Computed values

compound, symmetry, case, method, remark, top optical phonon [cm⁻¹], lab value
IrPdSi2, No. 31, -, GGA-PBEsol, without LO-TO splitting, 428, -
Cd2ZnSeTe2, No. 119, -, rev-vdW-DF2, without LO-TO splitting, 170, -
NaTlI2, No. 160, -, r²SCAN, without LO-TO splitting, 123, -
Ba2Au, No. 164, +1.5% shear strain between [11-20] and [0001], PET-OMat-S (machine-learned potential), without LO-TO splitting, 93, -
spinel CdIn2O4, -, "+1% uniaxial strain along [001], other dimensions held", PET-OMat-S (machine-learned potential), without LO-TO splitting, 554, -
Cd2PbZnSTe3, No. 38, on the lattice of Cd2HgZnSTe3, PET-OMat-S (machine-learned potential), without LO-TO splitting, 234, -
LiNaGeF6, P312, -, r²SCAN, without LO-TO splitting, 616, -
Gd3ScO, No. 221, -2.4% biaxial strain in the (001) plane, MACE-MPA-0 (machine-learned potential), not the ground state; without LO-TO splitting, 345, -
Ir4Ga3Zn, No. 123, -, PET-OMat-S (machine-learned potential), without LO-TO splitting, 251, -
EuAgSeF, No. 129, "+3% uniaxial strain along [110], other dimensions held", HSE, without LO-TO splitting, 266, -
Ni2CuIn3, No. 164, -, GGA-PBEsol, without LO-TO splitting, 180, -
BaAg2Br8, No. 97, -, GGA-PBEsol, without LO-TO splitting, 217, -
1T-PtS2, -, +3% biaxial strain in the (10-10) plane, GFN1-xTB (tight binding), without LO-TO splitting, 323, "PtS2 (P-3m1): highest zone-centre phonon = 343 cm⁻¹ (film, Raman)"
NaAgYInI6, No. 146, -, r²SCAN, without LO-TO splitting, 158, -
FrNaCuPo2, No. 119, -, PET-MAD-S 1.6 (machine-learned potential), doubtful: it relaxed to a cell whose proportions differ from the given one's by over 8%; without LO-TO splitting, 236, -
Hf2AlSi2, No. 71, +0.8% biaxial strain in the (010) plane, GGA-PBEsol, without LO-TO splitting, 453, -
Ca4N2ClI, P-6m2, -, HSE, without LO-TO splitting, 497, -
ScYN2, No. 10, -, r²SCAN, without LO-TO splitting, 640, -
Sn2GeSi5, No. 156, -0.8% biaxial strain in the (0001) plane, GGA-PBEsol, without LO-TO splitting, 451, -
Pd2Ga3, No. 164, -, MACE-MPA-0 (machine-learned potential), without LO-TO splitting, 208, -
Fe2Pd3Au, No. 123, -, GGA-PBEsol, without LO-TO splitting, 255, -
Ag5In, No. 12, -, HSE, without LO-TO splitting, 154, -
A15 V3Si, -, -, MACE-MPA-0 (machine-learned potential), without LO-TO splitting, 306, -
Al3NPAs, No. 156, "+2% uniaxial strain along [1-100], other dimensions held", GGA-PBEsol, without LO-TO splitting, 677, -